| formula | symmetry | system | observed | method | remark | result |
|---|---|---|---|---|---|---|
| CsCl-type RuSi | Pm-3m | +1.5% uniaxial strain along [110] | - | GGA-PBEsol | - | direction-averaged Drude plasma frequency 5.383 eV; orientation-averaged ρλ product 18.68 10⁻¹⁶ Ω m²; strain energy per atom 1.772 meV per atom; uniaxial normal stress (compression negative) 3.325 GPa |
| fcc Ca | Fm-3m | biaxially strained by +2% in the (111) plane | - | r²SCAN | doubtful | direction-averaged Drude plasma frequency 4.738 eV; intraband plasma frequency ω_p (E ∥ ab) 4.644 eV |
| cubic TiNbMo₂ | Fm-3m | - | - | r²SCAN | - | direction-averaged Drude plasma frequency 7.757 eV; orientation-averaged ρλ product 5.206 10⁻¹⁶ Ω m²; isotropic Poisson ratio (VRH) 0.418; polycrystalline longitudinal sound velocity 5.380 km s⁻¹; transverse wave speed c_T in a polycrystalline solid 2.021 km s⁻¹; θ_D from the mean sound velocity 270.0 K |
| trigonal VNbC | P3m1 | - | - | GGA-PBEsol | doubtful | direction-averaged Drude plasma frequency 2.814 eV; ω_p ∥ c 2.916 eV; (ρλ)_c 18.04 10⁻¹⁶ Ω m² |
| rock-salt HfC | Fm-3m | - | Poisson's ratio 0.17 (rock salt), Debye temperature 461 K (NaCl type, 298 K, diffraction, X-ray Debye-Waller factors) | r²SCAN | - | direction-averaged Drude plasma frequency 3.667 eV; orientation-averaged ρλ product 28.03 10⁻¹⁶ Ω m²; isotropic Poisson ratio (VRH) 0.185; polycrystalline longitudinal sound velocity 6.326 km s⁻¹; transverse wave speed c_T in a polycrystalline solid 3.932 km s⁻¹; θ_D from the mean sound velocity 556.1 K |
| tetragonal TiCoCu₂ | P4mm | - | - | GGA-PBEsol | - | direction-averaged Drude plasma frequency 3.513 eV; intraband plasma frequency ω_p (E ∥ ab) 4.050 eV; ω_p ∥ c 2.054 eV; orientation-averaged ρλ product 14.99 10⁻¹⁶ Ω m²; basal-plane ρλ 11.26 10⁻¹⁶ Ω m²; (ρλ)_c 44.40 10⁻¹⁶ Ω m² |
| cubic NbZn₂ | Fd-3m | - | - | GGA-PBEsol | - | direction-averaged Drude plasma frequency 3.662 eV; orientation-averaged ρλ product 17.25 10⁻¹⁶ Ω m²; isotropic Poisson ratio (VRH) 0.248; polycrystalline longitudinal sound velocity 5.816 km s⁻¹; transverse wave speed c_T in a polycrystalline solid 3.366 km s⁻¹; θ_D from the mean sound velocity 456.8 K |
| CsCl-type RhY | - | - | - | r²SCAN | - | direction-averaged Drude plasma frequency 4.548 eV; orientation-averaged ρλ product 14.77 10⁻¹⁶ Ω m² |
| cubic Ta₃AlC | Pm-3m | - | - | GGA-PBEsol | - | direction-averaged Drude plasma frequency 4.090 eV; orientation-averaged ρλ product 8.679 10⁻¹⁶ Ω m²; isotropic Poisson ratio (VRH) 0.462; polycrystalline longitudinal sound velocity 4.397 km s⁻¹; transverse wave speed c_T in a polycrystalline solid 1.164 km s⁻¹; θ_D from the mean sound velocity 159.1 K |
| tetragonal NaZnSb | P4/nmm | biaxially strained by -2% in the (001) plane | - | GGA-PBEsol | - | direction-averaged Drude plasma frequency 1.508 eV; intraband plasma frequency ω_p (E ∥ ab) 1.814 eV; ω_p ∥ c 0.489 eV; orientation-averaged ρλ product 102.4 10⁻¹⁶ Ω m²; basal-plane ρλ 74.78 10⁻¹⁶ Ω m²; (ρλ)_c 393.0 10⁻¹⁶ Ω m² |
| LiGa | Fd-3m | -3% biaxial strain in the (001) plane | - | r²SCAN | - | direction-averaged Drude plasma frequency 2.311 eV; intraband plasma frequency ω_p (E ∥ ab) 2.222 eV; ω_p ∥ c 2.479 eV; orientation-averaged ρλ product 59.56 10⁻¹⁶ Ω m²; basal-plane ρλ 66.03 10⁻¹⁶ Ω m²; (ρλ)_c 49.81 10⁻¹⁶ Ω m² |
| hexagonal LuAuGe | P6₃mc | biaxially strained by +1.5% in the (0001) plane | - | GGA-PBEsol | - | direction-averaged Drude plasma frequency 1.801 eV; intraband plasma frequency ω_p (E ∥ ab) 1.996 eV; ω_p ∥ c 1.330 eV; orientation-averaged ρλ product 75.20 10⁻¹⁶ Ω m²; basal-plane ρλ 63.88 10⁻¹⁶ Ω m²; (ρλ)_c 116.5 10⁻¹⁶ Ω m² |
| hcp Zn | P6₃/mmc | - | plasma energy 10 eV | r²SCAN | - | direction-averaged Drude plasma frequency 9.318 eV; intraband plasma frequency ω_p (E ∥ ab) 8.572 eV; ω_p ∥ c 10.65 eV; orientation-averaged ρλ product 9.337 10⁻¹⁶ Ω m²; basal-plane ρλ 10.62 10⁻¹⁶ Ω m²; (ρλ)_c 7.524 10⁻¹⁶ Ω m² |
| L12 Ag₃Au | - | - | - | GGA-PBEsol | - | direction-averaged Drude plasma frequency 8.630 eV; orientation-averaged ρλ product 9.143 10⁻¹⁶ Ω m² |
| AlB2-type TiB₂ | P6/mmm | - | - | GGA-PBEsol | doubtful | direction-averaged Drude plasma frequency 3.527 eV; intraband plasma frequency ω_p (E ∥ ab) 3.622 eV; ω_p ∥ c 3.329 eV; (ρλ)_c 28.88 10⁻¹⁶ Ω m² |
| trigonal TaMoCS | P3m1 | - | - | GGA-PBEsol | doubtful | direction-averaged Drude plasma frequency 5.301 eV; intraband plasma frequency ω_p (E ∥ ab) 5.559 eV |
| In | I4/mmm | +3% shear strain between [001] and [100] | unstrained In (I4/mmm): plasma energy 10.9 eV (unrestricted Drude plus two-Lorentz fit) | GGA-PBE | doubtful: the k-mesh, or the interpolation on it, may be too coarse | direction-averaged Drude plasma frequency 10.79 eV; orientation-averaged ρλ product 6.929 10⁻¹⁶ Ω m² |
| cubic NbWMo₂ | Fm-3m | - | - | GGA-PBEsol | - | direction-averaged Drude plasma frequency 7.703 eV; orientation-averaged ρλ product 7.047 10⁻¹⁶ Ω m²; isotropic Poisson ratio (VRH) 0.305; polycrystalline longitudinal sound velocity 5.909 km s⁻¹; transverse wave speed c_T in a polycrystalline solid 3.132 km s⁻¹; θ_D from the mean sound velocity 414.8 K |
| tetragonal ZrTi₂C₃ | I4/mmm | - | - | r²SCAN | doubtful | direction-averaged Drude plasma frequency 2.949 eV; intraband plasma frequency ω_p (E ∥ ab) 2.795 eV |
| LuPd3 | Pm-3m | - | - | GGA-PBEsol | - | direction-averaged Drude plasma frequency 4.850 eV; orientation-averaged ρλ product 12.02 10⁻¹⁶ Ω m² |
| CsCl-type CaCd | - | - | - | GGA-PBEsol | - | direction-averaged Drude plasma frequency 6.151 eV; orientation-averaged ρλ product 10.62 10⁻¹⁶ Ω m²; isotropic Poisson ratio (VRH) 0.252; polycrystalline longitudinal sound velocity 3.686 km s⁻¹; transverse wave speed c_T in a polycrystalline solid 2.123 km s⁻¹; θ_D from the mean sound velocity 234.5 K |
| hexagonal NaCuSi | P6₃/mmc | - | - | GGA-PBEsol | - | direction-averaged Drude plasma frequency 6.867 eV; intraband plasma frequency ω_p (E ∥ ab) 7.667 eV; ω_p ∥ c 4.888 eV; orientation-averaged ρλ product 8.514 10⁻¹⁶ Ω m²; basal-plane ρλ 7.022 10⁻¹⁶ Ω m²; (ρλ)_c 14.80 10⁻¹⁶ Ω m² |
| cubic ScAl₃ | Pm-3m | constrained to the RhAl₃ lattice | unstrained ScAl3 (L1_2, Pm-3m): Poisson's ratio 0.22 (298 K) | r²SCAN | - | direction-averaged Drude plasma frequency 6.382 eV; orientation-averaged ρλ product 11.89 10⁻¹⁶ Ω m²; isotropic Poisson ratio (VRH) 0.213; polycrystalline longitudinal sound velocity 9.806 km s⁻¹; transverse wave speed c_T in a polycrystalline solid 5.920 km s⁻¹; θ_D from the mean sound velocity 804.5 K |
| cubic Mg₃InC | Pm-3m | - | - | GGA-PBEsol | - | direction-averaged Drude plasma frequency 5.807 eV; orientation-averaged ρλ product 12.81 10⁻¹⁶ Ω m²; isotropic Poisson ratio (VRH) 0.234; polycrystalline longitudinal sound velocity 5.694 km s⁻¹; transverse wave speed c_T in a polycrystalline solid 3.354 km s⁻¹; θ_D from the mean sound velocity 424.7 K |
| SrCd | Pm-3m | - | - | GGA-PBEsol | doubtful: the differences between the cells may be largely numerical noise or rounding | direction-averaged Drude plasma frequency 4.852 eV; orientation-averaged ρλ product 14.75 10⁻¹⁶ Ω m² |
| trigonal Al₃N₂P | P3m1 | - | - | GGA-PBEsol | doubtful | direction-averaged Drude plasma frequency 2.977 eV; intraband plasma frequency ω_p (E ∥ ab) 3.212 eV; (ρλ)_c 52.00 10⁻¹⁶ Ω m² |
| hexagonal PtGe | P6₃mc | - | - | GGA-PBEsol | - | direction-averaged Drude plasma frequency 3.174 eV; intraband plasma frequency ω_p (E ∥ ab) 3.226 eV; ω_p ∥ c 3.066 eV; orientation-averaged ρλ product 22.50 10⁻¹⁶ Ω m²; basal-plane ρλ 22.48 10⁻¹⁶ Ω m²; (ρλ)_c 22.52 10⁻¹⁶ Ω m² |
| trigonal AgAl | P3m1 | constrained to the AgIn lattice | - | GGA-PBEsol | - | direction-averaged Drude plasma frequency 7.700 eV; intraband plasma frequency ω_p (E ∥ ab) 7.871 eV; ω_p ∥ c 7.347 eV; orientation-averaged ρλ product 9.296 10⁻¹⁶ Ω m²; basal-plane ρλ 8.747 10⁻¹⁶ Ω m²; (ρλ)_c 10.63 10⁻¹⁶ Ω m² |
| cubic HfOs | Pm-3m | - | - | GGA-PBEsol | - | direction-averaged Drude plasma frequency 4.513 eV; orientation-averaged ρλ product 22.39 10⁻¹⁶ Ω m²; isotropic Poisson ratio (VRH) 0.279; polycrystalline longitudinal sound velocity 4.705 km s⁻¹; transverse wave speed c_T in a polycrystalline solid 2.607 km s⁻¹; θ_D from the mean sound velocity 337.8 K |
| orthorhombic MoGeSi | Fdd2 | - | - | r²SCAN | - | direction-averaged Drude plasma frequency 1.884 eV; orientation-averaged ρλ product 52.19 10⁻¹⁶ Ω m² |
| PtCoO₂ delafossite | - | biaxially strained by +4.5% in the (0001) plane | - | r²SCAN | - | direction-averaged Drude plasma frequency 4.653 eV; intraband plasma frequency ω_p (E ∥ ab) 5.698 eV; ω_p ∥ c 0.114 eV; orientation-averaged ρλ product 23.38 10⁻¹⁶ Ω m²; basal-plane ρλ 15.59 10⁻¹⁶ Ω m²; (ρλ)_c 40610 10⁻¹⁶ Ω m² |
| D022 NbAl₃ | - | - | - | GGA-PBEsol | doubtful | direction-averaged Drude plasma frequency 1.640 eV; intraband plasma frequency ω_p (E ∥ ab) 1.585 eV; ω_p ∥ c 1.745 eV; (ρλ)_c 65.52 10⁻¹⁶ Ω m² |